| compound | symmetry | system | functional | remark | result | measured |
|---|---|---|---|---|---|---|
| tetragonal ZrO$_{2}$ | - | - | MN15 | - | calculated band gap 7.5 eV | band gap 5.8 eV (tetragonal) |
| NiAs-type MgSe | - | +3% biaxial strain in the (0001) plane, other dimensions held | vdW-DF-C09 | - | energy relative to the unstrained cell 17.02 meV/atom; mean in-plane stress, positive in tension 4.147 GPa | - |
| Sr3STe2 | I4/mmm | - | PBEsol | - | elastic Debye temperature 237.2 K | - |
| HfRuTiSi$_{2}$ | #119 | on the lattice of HfRuNiSi2 | HSE06 | - | calculated band gap 0.0 eV | - |
| SrAl$_{2}$B$_{2}$O$_{7}$ | #155 | - | PBEsol | - | lowest optical phonon at the zone centre (negative if imaginary) 22.75 cm⁻¹; mean lattice thermal conductivity at 300 K 2.423 W/(m K); lattice thermal conductivity across the c axis at 300 K 2.642 W/(m K); lattice thermal conductivity along the c axis at 300 K 1.986 W/(m K); mean lattice thermal conductivity at 300 K with a single isotope of each element 2.423 W/(m K) | - |
| In$_{2}$Au$_{3}$Sb$_{5}$ | #160 | - | PET-MAD-S 1.6 (machine-learned potential) | without LO-TO splitting | highest zone-center phonon 169 cm-1 | - |
| SrRh$_{2}$As$_{2}$ | #139 | +2.4% uniaxial strain along [001] | OFR2 | - | volume 20 Å³/atom | - |
| ordered Sn$_{0.125}$Ge$_{0.625}$Si$_{0.25}$ | #25 | - | PET-OMat-S (machine-learned potential) | - | lowest optical phonon at the zone centre (negative if imaginary) 67.37 cm⁻¹ | - |
| Cd$_{2}$Zn$_{2}$Se$_{3}$Te | #8 | - | r²SCAN | - | volume 27 Å³/atom | - |
| NiGaSn | #216 | - | r²SCAN | - | resistivity at 300 K 7 μΩ cm | - |
| InHCl | I4/mmm | - | r²SCAN | - | lattice constant a 4.321 Å; density 3.093 g/cm³; mean distance to the nearest neighbour 2.112 Å | - |
| InAlSb2 | P3m1 | - | PET-OMAD-S (machine-learned potential) | - | volume 32 Å³/atom | - |
| B2Al2P3As | P3m1 | - | PBEsol | - | formation energy -0.2 eV/atom | - |
| Al2PSb | C2/m | - | HSE12s | - | calculated band gap 0.0 eV | - |
| Li$_{2}$BaSrSb$_{2}$ | #164 | - | PBEsol | without LO-TO splitting | highest zone-center phonon 351 cm-1 | - |
| Be2Hg2STe3 | Pmm2 | -3% biaxial strain in the (001) plane | vdW-DF2 | - | volume 28 Å³/atom | - |
| CaMg$_{3}$Se$_{4}$ | #8 | -1.2% uniaxial strain along [010] | r²SCAN | - | volume 28 Å³/atom | - |
| HAlO$_{2}$ | #160 | - | PBEsol | - | volume 8 Å³/atom | HAlO2 (Pnma): volume 7.38 Å³/atom (diffraction) |
| Be$_{2}$Zn$_{2}$Te$_{3}$S | #6 | - | PBEsol | - | electron effective mass 0.31 m_e | - |
| AgAuSn | #107 | - | r²SCAN | - | resistivity times mean free path, ρλ (in the basal plane) 10.91 10⁻¹⁶ Ω m²; resistivity times mean free path, ρλ (along c) 15.29 10⁻¹⁶ Ω m²; energy relative to the F-43m structure 39.21 meV/atom | - |
| Li$_{4}$AgI$_{5}$ | #160 | - | PET-OMat-S (machine-learned potential) | - | volume 34 Å³/atom | - |
| CsAlO$_{2}$ | #141 | - | rVV10 | - | formation energy -2.8 eV/atom | - |
| In2AlSbAs2 | Cm | - | PET-OMAD-S (machine-learned potential) | without LO-TO splitting | highest zone-center phonon 333 cm-1 | - |
| SrCa$_{3}$Ni$_{4}$C$_{4}$ | #121 | - | r²SCAN | - | formation energy 0.0 eV/atom | - |